DFT results

When AgPN2 in I-42d, No. 122 is calculated with PBEsol, the electron effective mass is 0.46 electron masses.
We ran PBEsol on Cs2SnBr4Cl2 in I4/mmm, No. 139 and found that its bulk modulus is 11 GPa.
We ran PBEsol on RbO3F in R3m, No. 160 and found that its density is 2.621 g/cm³, its mean distance to the nearest neighbour is 1.870 Å, its lattice constant a is 5.463 Å, its lattice constant c is 11.21 Å and its mean distance from the F site to its 3 nearest neighbours is 2.325 Å.
When layered LiCoO2 is calculated with PBEsol, the elastic constant C33 is 225.7 GPa, the elastic constant C44 is 62.98 GPa, the Poisson's ratio (Hill average) is 0.259, the longitudinal speed of sound in a polycrystal is 7.420 km/s, the transverse speed of sound in a polycrystal is 4.230 km/s and the elastic Debye temperature is 703.0 K. Measurements on LiCoO2 (R-3m) find a Poisson's ratio of 0.24 (pulse-echo ultrasound), a longitudinal speed of sound of 6.96 km/s (roughly, at 95% of full density, by pulse-echo ultrasound, on a textured polycrystal) and a transverse speed of sound of 4.088 km/s (polycrystal, 95% dense, ultrasonic pulse-echo).
When YScTa2O8 in P2, No. 3 is calculated with LDA, the hole mass (harmonic mean over directions) is 1.820 m_e, the shear modulus (Hill average) is 46.90 GPa, the Young's modulus (Hill average) is 119.0 GPa, the highest zone-centre vibration of the computed cell is 823.5 cm⁻¹, the energy of mixing from YTaO4 and ScTaO4 in the P2/c structure is 25.75 meV/atom and the Poisson's ratio (Hill average) is 0.269.
When LiNi3H4 in Pm-3m is calculated with PBEsol, the density of states within about 0.4 eV of the Fermi level is 0.325 states/eV per atom, the shear modulus (Hill average) is 78.19 GPa, the Young's modulus (Hill average) is 203.9 GPa, the highest zone-centre vibration of the computed cell is 1221 cm⁻¹, the energy of mixing from NiH and LiH in the Fm-3m structure is -18.05 meV/atom and the Poisson's ratio (Hill average) is 0.304.
We ran PBEsol on B2 YAu and found that its density of states within about 0.2 eV of the Fermi level is 0.609 states/eV per atom, its mean Fermi velocity is 6.091 10⁵ m/s, its Drude plasma energy (mean over directions) is 5.377 eV and its resistivity times mean free path, ρλ (mean over directions) is 11.84 10⁻¹⁶ Ω m².
When Cs2SeCl6 in Fm-3m, No. 225 is calculated with PBEsol (remark: without LO-TO splitting), the highest zone-center phonon is 276 cm⁻¹.
We ran PBEsol on fluorite-type PtSn2 (uniaxially strained by +3% along [111], zero transverse strain) and found that its phonon-limited resistivity at 300 K is 13 μΩ cm.
We ran r²SCAN on LiF in Fm-3m (remark: doubtful) and found that its hole mass (harmonic mean over directions) is 2.324 m_e.
When Heusler HfPd2Al in Fm-3m is calculated with PBEsol, the formation energy is -0.8 eV per atom.
We ran PBEsol on NaZnAs in P4/nmm (on the lattice of NaFeAs) and found that its calculated band gap is 0.8 eV.
When alpha-NbPd3 is calculated with PBEsol, the phonon-limited resistivity at 300 K is 13 μΩ cm.
We ran PBEsol on elpasolite Cs2NaScF6 (remark: without LO-TO splitting) and found that its highest zone-center phonon is 481 cm⁻¹.
When MnP-type NiSi in Pnma is calculated with PBEsol, the volume is 12 Å³ per atom. Experiment gives it a volume of 12.09 Å³/atom (diffraction).
When K in Im-3m is calculated with PBE+D3(BJ), the density of states within about 0.2 eV of the Fermi level is 0.725 states/eV per atom, the mean Fermi velocity is 8.383 10⁵ m/s, the Drude plasma energy (mean over directions) is 4.283 eV and the resistivity times mean free path, ρλ (mean over directions) is 21.30 10⁻¹⁶ Ω m². As measured, it has a plasma energy of 3.9 eV.
When Ta2Si in I4/mcm is calculated with PBEsol, the density of states within about 0.2 eV of the Fermi level is 0.548 states/eV per atom, the Drude plasma energy (mean over directions) is 3.404 eV, the Drude plasma energy (in the basal plane) is 3.129 eV, the Drude plasma energy (along c) is 3.897 eV, the resistivity times mean free path, ρλ (mean over directions) is 17.91 10⁻¹⁶ Ω m² and the resistivity times mean free path, ρλ (in the basal plane) is 19.31 10⁻¹⁶ Ω m².
When HfZrCN in P4/mmm, No. 123 is calculated with r²SCAN, the volume is 12 Å³ per atom.
When fcc Ir is calculated with revPBE, the density of states within about 0.4 eV of the Fermi level is 1.015 states/eV per atom.
We ran PBEsol on cubic BAs in F-43m and found that its hole mass (harmonic mean over directions) is 0.230 m_e.
We ran optB88-vdW on GeSiC2 in R3m (+2% biaxial strain in the (0001) plane) and found that its calculated smallest direct gap is 1.843 eV.
When AlBP2 in P-4m2 (+1% uniaxial strain along [100]) is calculated with PBEsol, the bulk modulus is 113 GPa.
We ran PET-MAD-S 1.6 (machine-learned potential) on GaAl2AsN4 in I-42m, No. 121 and found that its elastic constant C11 is 220.8 GPa, its elastic constant C12 is 119.6 GPa, its elastic constant C13 is 117.4 GPa, its elastic constant C33 is 221.1 GPa and its elastic constant C44 is -2133 GPa.
When PdRuGe in F-43m is calculated with rVV10, the formation energy is -0.1 eV per atom.